Computed values

* GeSi3O8 (Cmmm), Nb substituting for Ge, 1 in 4: DFT (r2SCAN) net spin moment of the cell 1 μB, largest spin moment on one atom 0.464 μB
* L12 Fe3Pd (Pm-3m), (111) surface, 4.3 Å film: revPBE (remark: doubtful: it includes the strain energy of another functional's geometry) surface energy 1.66 J/m2
* Mn2CoNi (110) surface (P4/mmm), 8.1 Å film: DFT (PBEsol) magnetic moment 2.07 μB/atom
* Ge2Si (P21/m), As substituting for Si, 1 in 8: DFT (PBE) lattice constant a 4.055 Å, lattice constant b 6.562 Å, lattice constant c 10.54 Å, mean distance from the doped site to its 4 nearest neighbours 2.515 Å, change in volume per atom 1.431 %
* HfSnSe2S2 (Cm): AM05 (remark: doubtful) electron effective mass 0.44 m_e
* Fe2PtPd (I4/mmm): r2SCAN+rVV10 density of states within about 0.2 eV of the Fermi level 0.577 states/eV per atom, mean Fermi velocity 4.836 10⁵ m/s, spin polarisation near the Fermi level -51.72 %, largest spin moment on one atom 3.187 μB
* InGaSeS, sheet: DFT (PBEsol) electron effective mass 0.20 m_e
* alpha-quartz SiO2 (0001) surface, 9.1 Å film: DFT (PBE) calculated band gap 3.68 eV [lab value: bulk SiO2 (α-quartz, P3121): band gap = 8.9 eV]
* Ti4Cu2O (F-43m): MACE-MPA-0 (machine-learned potential) formation energy -0.80 eV/atom
* wurtzite HgTe (10-10) surface, 8.0 Å film: DFT (PBE) electron affinity 4.16 eV [lab value: HgTe (F-43m): electron affinity = 5.5 eV]
* MgScGaO4 (R3m): SevenNet-0 (machine-learned potential) volume 11.6 Å³/atom
* Zn2CdS3 (Cmc2_1): DFT (r2SCAN) formation energy -0.92 eV/atom
* In4TeSeS2 (Pm), sheet, 1 layer: HSE06@PBE calculated smallest direct gap 2.052 eV
* GeSi7 (010) surface (Cmm2), 14.2 Å film, hydrogen-capped: DFT-LDA ionization potential 4.58 eV
* TlIn2P3 (11-20) surface (P3m1), 4.2 Å film: DFT (PBEsol) mean distance to the nearest neighbour 2.499 Å, distance between the film's outermost nuclei 2.682 Å, shortest distance between two atoms 2.483 Å
* rocksalt SrO: hybrid DFT (HSE06) calculated widest gap near the Fermi level 4.750 eV, calculated gap between filled and empty levels 4.750 eV [lab value: band gap = 5.7 eV]
* PbBrI (P3m1): rev-vdW-DF2 lattice constant a 4.501 Å, lattice constant c 6.661 Å, density 5.884 g/cm³, mean distance to the nearest neighbour 3.127 Å, mean spacing of the layers 6.661 Å
* TaNb2CN2 (001) surface (Immm), 9.5 Å film: rev-vdW-DF2 calculated band gap 0.00 eV
* SnSi2 (P3m1): DFT (PBEsol) lattice constant a 4.104 Å, lattice constant c 10.08 Å, density 3.948 g/cm³, mean distance to the nearest neighbour 2.466 Å, shortest distance between two atoms other than H 2.345 Å
* Nb4AsP3 (P1): DFT (PBE) energy of mixing from NbP and NbAs in the I41md structure 11.59 meV/atom
* RbGa3 (I-4m2): DFT (PBE) lattice constant a 6.431 Å, lattice constant c 15.24 Å, density 4.657 g/cm³, mean distance to the nearest neighbour 2.853 Å, mean distance from Rb to its 16 nearest neighbours 3.787 Å [lab value: a = 6.315, c = 15 Å (Ga3Rb type)]
* SiGe (P3m1): PBE0 calculated widest gap near the Fermi level 1.843 eV, calculated gap between filled and empty levels 1.843 eV [lab value: Si0.5Ge0.5 (alloy, amorphous): optical gap = 1.43 eV (film, hydrogenated a-Si,Ge:H, about 50 at.% Ge, magnetron sputtered, Tauc plot)]
* orthorhombic CuSe2, S_Se, 25% S: DFT (PBE) density of states within about 0.4 eV of the Fermi level 0.482 states/eV per atom
* MoP2 (Cmc2_1): vdW-DF2 (remark: doubtful: it includes the strain energy of another functional's geometry) formation energy -0.25 eV/atom